Computed values

Compound  Symmetry  System  Method  Remark  E_vac − E_F [eV]  experiment
CuAl2S4  -  Ge substituting for Al (4-fold site) in a sheet, 1 in 8  AM05  doubtful  6.59  -
monoclinic TaMnSi4(100)  C2/m, monoclinic  film 11.7 angstroms in thickness  GGA-PBE  -  4.60  -
rocksalt hafnium nitride(001)  Fm-3m, cubic  film 18.2 angstroms in thickness  GGA-PBEsol  -  2.38  HfN (Fm-3m): work function 3.7 eV
orthorhombic iron ditelluride(010)  -  film 9.1 angstroms in thickness  LDA  doubtful  4.94  -
AgCuSn  -  (001) film, about 13 Å thick, with In for the outermost Sn  r2SCAN+D3(BJ)  -  4.12  -
trigonal iridium ditelluride  P-3m1, trigonal  isolated sheet, 3 layers thick  GGA-PBE  -  4.77  IrTe2 (P-3m1): work function 5.3 eV (single crystal, (001) face, 298 K, photoemission secondary-electron edge)
Hf4CN2  I-4m2  (100) surface, 6.8 Å film  GGA-PBEsol  -  3.04  -
cubic iron(110)  Fm-3m, cubic  film 8.4 angstroms in thickness  GGA-PBEsol  doubtful  4.52  Fe (phase not stated): work function 4.5 eV (single crystal, (110) face, stepped surface)
orthorhombic ScNb2VB4(010)  Amm2, orthorhombic  film 8.3 angstroms in thickness  r²SCAN  -  3.82  -
rhombohedral Zr2CN(11-20)  R-3m, rhombohedral  film 8.2 angstroms in thickness  GGA-PBEsol  -  3.13  -
orthorhombic ordered W0.5Mo0.5(010)  Imma, orthorhombic  film 4.4 angstroms in thickness  GGA-PBE  -  4.65  -
B1 titanium carbide(001)  -  film 10.7 angstroms in thickness  GGA-PBEsol  -  4.68  work function 3.8 eV ((001) face, experiment quoted from Oshima et al.)
tetragonal SrPd2As2(100)  I4/mmm, tetragonal  film 6.5 angstroms in thickness  r²SCAN  -  3.85  -
orthorhombic TaNb2Al9(001)  Immm, orthorhombic  film 5.7 angstroms in thickness  GGA-PBEsol  -  4.46  -
monoclinic TiNbGe2Si2(100)  C2, monoclinic  film 4.3 angstroms in thickness  r²SCAN  -  4.36  -
hexagonal ZrWN2(11-20)  P-6m2, hexagonal  film 5.5 angstroms in thickness  GGA-PBE  -  3.21  -
B2 TiZn(110)  Pm-3m, cubic  film 13.2 angstroms in thickness  PBE+D2  -  4.54  -
orthorhombic Nb2CN(100)  Imm2, orthorhombic  film 6.0 angstroms in thickness  GGA-PBEsol  -  4.01  -
TaNbC2  P4/mmm  (110) surface, 4.4 Å film  PW91  -  3.46  -
rhombohedral CoAg(10-10)  R-3m, rhombohedral  film 3.9 angstroms in thickness  BLYP  -  4.14  -
C11b molybdenum disilicide(001)  -  film 3.9 angstroms in thickness  GGA-PBE  -  4.39  MoSi2 (I4/mmm): work function 4.73 eV
Zr3Ga2  P4/mbm  (100) surface, 10.9 Å film  GGA-PBE  -  3.68  -
orthorhombic PdSn4(001)  Ccce, orthorhombic  film 6.5 angstroms in thickness  LDA  -  4.47  -
monoclinic AuAg3(001)  C2/m, monoclinic  film 14.7 angstroms in thickness  LDA  -  5.05  -